Formula & Symmetry & System & Functional & Result & lab value \\
\hline
lithium manganese dioxide (LiMnO2) & P2/c, monoclinic & - & PBEsol & largest on-site spin moment 3.105 μ_B & LiMnO2 (Pmmn): ordered moment = 3.69 μB (for Mn, 11 K, neutron powder diffraction) \\
Cd4Zn3S6Se & R3m, rhombohedral & at 2 GPa & Stillinger-Weber (force field) & lowest optical-branch frequency at the BZ center (negative for an imaginary mode) 37.75 1/cm & - \\
TiNbCoAl5 intermetallic & P4/mmm, tetragonal & - & PET-OMat-S (machine-learned potential) & lowest optical-branch frequency at the BZ center (negative for an imaginary mode) 82.83 1/cm & - \\
Zn3AsCl2I & Pm, monoclinic & - & r2SCAN & D_calc 4.078 g/cm^3; mean nearest-neighbour distance 2.403 Å; unit-cell parameter a 6.774 Å; lattice constant b 4.121 Å; c lattice constant 6.862 Å; lattice angle β of the conventional cell 94.71 ° & - \\